DFT results

Within DFT-LDA, a free-standing 2D crystal of Ce2TeI2 in R-3m, no. 166 (1-layer) is found to have a calculated bandgap energy of 0.00 eV.
Within r²SCAN, Co2AlFe in P4/mmm, no. 123 is found to have a total magnetic moment per atom of 1.25 μB/atom. In experiments on Co2AlFe (Fm-3m), the saturation moment per atom is 1.175 μB (polycrystal, 10 K, M-H loop).